First-principles data

6H-Ta2Ba4O9 [P6_3/m], S_O (5-fold site), substituted fraction x = 1/18 | hybrid DFT (HSE06) | computed widest band gap in the vicinity of the Fermi level: 4.352 eV | computed occupied-unoccupied gap: 4.352 eV
TeO3 [R-3c], Ga_Te, substituted fraction x = 1/8 | DFT (r2SCAN) | computed widest band gap in the vicinity of the Fermi level: 1.538 eV | computed occupied-unoccupied gap: 0.000 eV [experiment: undoped TeO3 (R-3c): band gap = 3.1 eV (reanalysis of a published diffuse reflectance spectrum)]
AlSb [P4_2/mnm] | DD-RSH-CAM | computed widest band gap in the vicinity of the Fermi level: 1.395 eV | computed occupied-unoccupied gap: 1.395 eV [experiment: AlSb (F-43m): band gap = 1.6 eV]
chalcopyrite GaCuS2, Na_Cu, substituted fraction x = 1/10 | RS-DDH | computed widest band gap in the vicinity of the Fermi level: 2.103 eV | computed occupied-unoccupied gap: 2.103 eV [experiment: GaCuS2 (I-42d): band gap = 2.53 eV (with an exciton binding energy of 29 meV added, extrapolated to 0 K, by photoluminescence, on a single crystal)]
rocksalt PbSe [Fm-3m], Ni_Pb, substituted fraction x = 1/16 | DFT (r2SCAN) | computed widest band gap in the vicinity of the Fermi level: 0.421 eV | computed occupied-unoccupied gap: 0.421 eV [experiment: undoped PbSe (halite, Fm-3m): band gap = 0.26 eV (298 K)]
CoHfYAs2 [P6_3mc] | hybrid DFT (HSE06) | computed widest band gap in the vicinity of the Fermi level: 0.257 eV | computed occupied-unoccupied gap: 0.257 eV
MgO2 [Pa-3], Mo substituting for Mg, 1 in 16 | r²SCAN+rVV10 | computed widest band gap in the vicinity of the Fermi level: 1.489 eV | computed occupied-unoccupied gap: 1.126 eV [experiment: MgO2 (Pa-3): optical gap = 4.41 eV (nanostructure, UV-Vis absorption)]
Y2ScInN4 [C2/m], neutral Sc vacancy (site 1 of 2), 32-atom cell | HISS | computed widest band gap in the vicinity of the Fermi level: 0.466 eV | computed occupied-unoccupied gap: 0.000 eV | net μ_spin per cell: 3 μB | largest single-site spin moment (m_max): 0.511 μB
MnUBa2O6 [Fm-3m], V_Mn^0, 40 atoms per supercell | DFT (r2SCAN) | computed widest band gap in the vicinity of the Fermi level: 1.198 eV | computed occupied-unoccupied gap: 0.000 eV
Zn3Al2Se6 [R3], I substituting for Se (site 1 of 4), 1 in 24 | DFT-PBEsol | computed widest band gap in the vicinity of the Fermi level: 1.785 eV | computed occupied-unoccupied gap: 0.000 eV
wurtzite-stannite CdCu2SiS4, Pt_Cd, substituted fraction x = 1/4 | hybrid DFT (HSE06) | computed widest band gap in the vicinity of the Fermi level: 1.327 eV | computed occupied-unoccupied gap: 0.560 eV [experiment: undoped CdCu2SiS4 (wurtz-stannite, Pmn21): band gap = 2.45 eV (300 K, indirect)]
cubic CaSiO3 perovskite [Pm-3m], Pb_Ca, with 7.14% lead | hybrid DFT (HSE06) | computed widest band gap in the vicinity of the Fermi level: 5.662 eV | computed occupied-unoccupied gap: 5.662 eV
AlIrF6 [R-3] | HISS | computed widest band gap in the vicinity of the Fermi level: 5.797 eV | computed occupied-unoccupied gap: 5.797 eV
Ti2Pt2InBi [Fdd2], Ag substituting for Pt, 1 in 8 | hybrid DFT (HSE06) (remark: doubtful) | computed widest band gap in the vicinity of the Fermi level: 0.661 eV
HfSiO4 [I41/amd], K substituting for Hf, 1 in 8 | hybrid DFT (HSE06) | computed widest band gap in the vicinity of the Fermi level: 6.204 eV | computed occupied-unoccupied gap: 0.000 eV | net μ_spin per cell: 3 μB | largest single-site spin moment (m_max): 0.249 μB [experiment: undoped HfSiO4 (amorphous): band gap = 6.0 eV]
high-pressure δ-V2O5, Cl_O (site 1 of 3), with 5% chlorine | DD-PBE0 | computed widest band gap in the vicinity of the Fermi level: 1.447 eV | computed occupied-unoccupied gap: 0.731 eV | net μ_spin per cell: 1 μB | largest single-site spin moment (m_max): 0.729 μB [experiment: undoped V2O5 (Pmmn): band gap = 2.3 eV]